Crystal	Symmetry	measured	Functional	Atomic volume [Å^3/atom]
AsTeCl	P$\bar{3}$m1	-	r2SCAN+D4	27.8
CaLaAsTe	P21/m	-	DFT (PBE)	31.3
Cu2AlBS4	Pc	-	r2SCAN+rVV10	16.0
Ti$_5$Ge$_2$C$_3$	R$\bar{3}$m	-	DFT (PBE)	12.8
KCdP	P$\bar{6}$m2	-	r2SCAN meta-GGA	28.2
YAgS$_2$	I4$_1$md	-	HSE06 hybrid DFT	22.1
NH4CrCl3	P-1	-	r2SCAN+rVV10	14.2
Ag3Au2Cd	P-62m	-	r2SCAN meta-GGA	17.8
vacancy-ordered double perovskite Cs$_2$MoCl$_6$	-	volume = 29.58 Å³/atom (293 K, diffraction)	r2SCAN+U	31.2
AlGeSe	R-3m	-	r2SCAN+rVV10	24.2
Ta$_2$Ru$_5$B$_4$	Pbam	-	r2SCAN meta-GGA	11.5
La2Mo5O2N7	P4/mmm	-	r2SCAN meta-GGA	12.1
UPd2Pb	Fm-3m	-	DFT (PBE)	20.9
CuBeInS3	Cc	-	r2SCAN meta-GGA	18.6
layered perovskite K$_2$MgF$_4$	-	-	PBE0	15.0
Pd6PtAl	Fm-3m	-	DFT (PBE)	15.1
KAu$_3$Te$_2$	P$\bar{3}$m1	-	HSEsol	32.1
Cl6 Cu2 Pt1	C2/m, No. 12	-	r2SCAN+rVV10	21.7
NbMnZn	P-62m	-	r2SCAN meta-GGA	15.4
NaScSe2	R-3m	-	r2SCAN meta-GGA	23.0
BaSnGe3O9	P-6c2	volume = 15.04 Å³/atom (diffraction)	r2SCAN+rVV10	15.1
Co$_2$Be$_2$Si	I4/mmm	-	r2SCAN meta-GGA	9.1
NaLaOS	P4/nmm	-	r2SCANh	19.8
RbSrCd4	Pmma	-	r2SCAN meta-GGA	31.2